Calculated properties

Within r2SCAN+U+rVV10, Mn5CdBr12 (space group No. 12) is found to have a calculated band gap of 3.50 eV.

Within r²SCAN, Ag4O2N2S (space group No. 33) is found to have a calculated band gap of 1.01 eV.

ZrCu4Se4 (space group No. 121) was studied in HSE06, where its calculated band gap equals 2.52 eV.

V2NbSe6 (space group No. 12) was studied in HSE06, where its calculated band gap equals 0.00 eV.

Within r²SCAN, BiSn3In3 (space group No. 2) is found to have a calculated band gap of 0.00 eV.

Within r²SCAN, IrPdBi2O8 (space group No. 10) is found to have a calculated band gap of 0.00 eV.

CuMg2Si (space group No. 38) was studied in r²SCAN, where its calculated band gap equals 0.00 eV.

α-CoI2 (space group P-3m1) was studied in GW (G0W0@r2SCAN), where its calculated band gap equals 2.20 eV.

Within HSE06, Pd5Ni4 (space group No. 139) is found to have a calculated band gap of 0.00 eV.

Within HSE06, BaBeAsO4F (space group No. 9) is found to have a calculated band gap of 6.66 eV.

IrMnMg2O6 (space group No. 146) was studied in HSE06, where its calculated band gap equals 0.61 eV.

Ag2Sr5F12 (space group No. 12) was studied in HSE06, where its calculated band gap equals 4.64 eV.

Within HSE06, MnFe3V2(PO4)6 (space group P1) is found to have a calculated band gap of 3.07 eV.

Within HSE06, YPO4 (space group P21/c) is found to have a calculated band gap of 7.62 eV. Experimentally, YPO4 (I41/amd) has an optical gap of 8.55 eV (powder, 7 K, exciton peak in VUV luminescence excitation spectrum).

Sc2(TeO3)3 (scandium tellurite) (space group No. 176) was studied in HSE06, where its calculated band gap equals 5.20 eV.

YScPtAg (space group P4mm) was studied in r²SCAN, where its calculated band gap equals 0.00 eV.

Zn9Ni3Sr (space group No. 12) was studied in r²SCAN, where its calculated band gap equals 0.00 eV.

Sb2Se (space group Cmm2) was studied in HSE06, where its calculated band gap equals 0.00 eV.

Within r2SCAN+rVV10, NpCs2I5Br (space group No. 107) is found to have a calculated band gap of 1.43 eV.

Sr3Na3Sb2P (space group No. 189) was studied in HSE06, where its calculated band gap equals 1.79 eV.

RuYH5 (space group No. 71) was studied in HSE06, where its calculated band gap equals 1.19 eV.

Sn2MnO2Br2 (space group No. 12) was studied in HSE06, where its calculated band gap equals 2.76 eV.

Within HSE06, YMnO3 (yttrium manganite) (space group No. 11) is found to have a calculated band gap of 3.51 eV. When YMnO3 (P63cm) is measured, the optical gap is 1.35 eV (powder, absorption edge).

Within r2SCAN+rVV10, RbPdTe (space group C2/m) is found to have a calculated band gap of 0.00 eV.

C17H9ClO3 (space group No. 2) was studied in HSE06, where its calculated band gap equals 3.34 eV.

Within HSE06, schuetteite (mercuric subsulfate) (space group No. 152) is found to have a calculated band gap of 2.16 eV.

C5H5N5O (space group P21/c) was studied in HSE06, where its calculated band gap equals 4.33 eV.

Pu2NiCsS4 (space group No. 63) was studied in HSE06, where its calculated band gap equals 0.30 eV.

Within HSE06, Zn4CsAs2P (space group No. 123) is found to have a calculated band gap of 0.50 eV.

C24H24Cu2N6O12 (space group P-1) was studied in HSE06, where its calculated band gap equals 3.88 eV.

NbS2Br2 (space group P-1) was studied in r2SCAN+rVV10, where its calculated band gap equals 1.69 eV.

RuCaPF (space group No. 129) was studied in HSE06, where its calculated band gap equals 0.00 eV.